Computed values

PBEsol predicts that the (100) surface of zirconium titanate (ZrTiO4) (C2, no. 5) (4.9 Å film) has an average nearest-neighbor distance ⟨d_NN⟩ of 1.871 angstrom, a height difference between the highest and lowest nuclei in the film of 4.082 angstrom and a separation of the closest pair of atoms of 1.795 angstrom. r2SCAN gives Ge substituting for Al in wurtzite AlN (P63mc) (under +2.4% of biaxial strain in the (0001) plane, 1 in 36) a substitution energy of 5.17 eV. PBEsol gives the (11-20) surface of CoCu3Al2 intermetallic (R-3m, no. 166) (5.8 Å film) an average nearest-neighbor distance ⟨d_NN⟩ of 2.327 angstrom, a height difference between the highest and lowest nuclei in the film of 4.074 angstrom and a separation of the closest pair of atoms of 2.300 angstrom. In experiments on BAs (cubic, F-43m), the band gap is 2.1 eV (single crystal, (110) face, approximate, interior of cleaved surface, p-type, possible tip-induced band bending, scanning tunnelling spectroscopy). PBE+D3(BJ) predicts that the (110) surface of c-boron monoarsenide (10.2 Å film) has a calculated band gap E_g of 0.49 eV. PBE gives a two-dimensional structure of Hf2Zr2Te3Se3S2 a VBM depth below vacuum of 5.13 eV. r2SCAN gives the (110) surface of Ge2N2O (Cmc21, no. 36) (14.8 Å film) an average nearest-neighbor distance ⟨d_NN⟩ of 1.777 angstrom, a height difference between the highest and lowest nuclei in the film of 13.15 angstrom and a separation of the closest pair of atoms of 1.721 angstrom. PBE+D3(BJ) predicts that NbSSe (P-3m1) has an average volume per atom of 19.9 A^3/atom. PW91 gives substitutional As on the Se site in pyrite-type palladium diselenide (6.25% As) a DOS near E_F (about ±0.4 eV) of 0.549 states/eV per atom. In experiments on TlInSe2 (I4/mcm), a = 8.075, c = 6.847 Å (diffraction) and the density is 7.18 g/cm³ (tetragonal, single crystal, 293 K). PBE predicts that tetragonal thallium indium selenide (I4/mcm, no. 140) has a unit-cell edge length a of 8.275 angstrom, a length of lattice vector c of 6.970 angstrom, a ρ of 6.640 g/cm3, an average nearest-neighbor distance ⟨d_NN⟩ of 2.859 angstrom and a mean bond length at the In site for 4-fold coordination of 2.651 angstrom. Experiment gives GeSe (Pnma) a band gap of 1.26 eV (nanostructure, 4 layers, diffuse reflectance). GLLB-SC gives a two-dimensional structure of orthorhombic germanium(II) selenide (3 layers) a calculated band gap E_g of 1.63 eV. rev-vdW-DF2 predicts that TiCrS4 (P2/m) has a unit-cell edge length a of 5.568 angstrom, a unit-cell edge length b of 3.353 angstrom, a length of lattice vector c of 5.665 angstrom, a ρ of 3.582 g/cm3, an average nearest-neighbor distance ⟨d_NN⟩ of 2.360 angstrom and an angle between the a and c axes of the conventional cell of 90.22 deg. r²SCAN0 gives neutral W on the Se site (site 3 of 3) in W2SSe3 (P3m1, no. 156) (24-atom cell) a calculated widest gap in the density of states around E_F of 0.506 eV and a calculated E_LUMO − E_HOMO of 0.000 eV. MS2 predicts that the (100) surface of AgCuPdSn intermetallic (Pmn21, no. 31) (4.5 Å film) (remark: doubtful: it includes the strain energy of another functional's geometry) has a specific surface energy of 1.08 J/m^2. PBEsol gives a neutral Se-on-Hg antisite in HgZnSeTe (R3m) (28-atom cell) (remark: doubtful) a cell spin magnetic moment of 0.207 μB and a maximum local spin moment of 0.028 μB. PBE+D3(BJ) gives a two-dimensional structure of Bi4Te3S3 a conduction band minimum below the vacuum level of 5.08 eV. HSE06@PBE gives F substituting for O (site 5 of 5) in Al2GeSiO7 (Cm) (14.3% F) (remark: doubtful: differences from other cells or methods may come from unequal k-meshes, smearings or other settings) a maximum local spin moment of 0.244 μB. PBEsol predicts that the (010) surface of palladium phosphide Pd3P (Pnma, no. 62) (7.4 Å film) has an average nearest-neighbor distance ⟨d_NN⟩ of 2.282 angstrom, a height difference between the highest and lowest nuclei in the film of 5.984 angstrom and a separation of the closest pair of atoms of 2.268 angstrom. LDA predicts that a two-dimensional structure of Sn2SSe3 (remark: doubtful) has a conduction band minimum below the vacuum level of 5.65 eV. LAK gives a neutral Sb vacancy in a sheet of SnBiSbS4 (28-atom cell, from the pure elements) (remark: doubtful: it includes the strain energy of another functional's geometry) a defect formation energy of 0.25 eV. rSCAN predicts that BaSrAlNbO6 (I4/mmm, no. 139) (remark: doubtful) has an average electron effective mass of 0.44 m0. PBEsol predicts that substitutional Zr on the Ti site in titanium tantalum silicide TiTaSi4 (P2/c, no. 13) (25% Zr) has a DOS near E_F (about ±0.4 eV) of 0.275 states/eV per atom. MACE-MPA-0 (machine-learned potential) predicts that the (100) surface of titanium niobium phosphide TiNbP2 (Imm2, no. 44) (5.0 Å film) has a specific surface energy of 2.36 J/m^2. r2SCAN predicts that neutral Al on the Ga site (site 3 of 3) in indium gallium aluminum nitride In2Ga3AlN6 (Pm, no. 6) (24-atom cell, from the pure elements) (remark: doubtful: it includes the strain energy of another functional's geometry) has a defect formation energy of -1.78 eV. PBEsol predicts that the (110) surface of NiCu2 intermetallic (Fm-3m, no. 225) (11.4 Å film) has a work function φ of 4.89 eV. r²SCAN+D4 gives the indium gallium aluminum oxide InGaAl2O6 (Cm, no. 8) a reciprocal of the direction-averaged inverse hole effective mass of 1.157 m0. HSE06@PBE gives the (11-20) surface of Ca2NI (R-3m, no. 166) (3.8 Å film) a VBM depth below vacuum of 4.04 eV. PBE predicts that substitutional O on the N site in willemite-II trisilicon tetranitride (12.5% O) has a unit-cell edge length a of 6.529 angstrom, a mean dopant–neighbour distance over the 3 closest atoms of 1.828 angstrom and a volume change per atom of 1.886 %. r²SCAN+SOC predicts that Ga substituting for Zn in ZnSiSb2 (R3m) (1 in 7) (remark: doubtful: it includes the strain energy of another functional's geometry) has a substitution energy of -0.02 eV. vdW-DF-cx predicts that a neutral F vacancy (site 2 of 3) in Na5LiF6 (P-3m1) (36-atom cell) has a maximum local spin moment of 0.142 μB. PBE gives the (110) surface of scandium indium nitride ScInN2 (P4/mmm, no. 123) (9.2 Å film) a specific surface energy of 0.86 J/m^2. LDA predicts that the (110) surface of rocksalt lanthanum monotelluride (13.6 Å film) has a work function φ of 3.11 eV. PBE+D3(BJ) predicts that a neutral Se vacancy (site 2 of 6) in HfZr3S2Se6 (Pm) (24-atom cell) has an average outward movement of the atoms coordinating the defect site of 0.041 angstrom and a largest displacement of a host atom of 0.077 angstrom.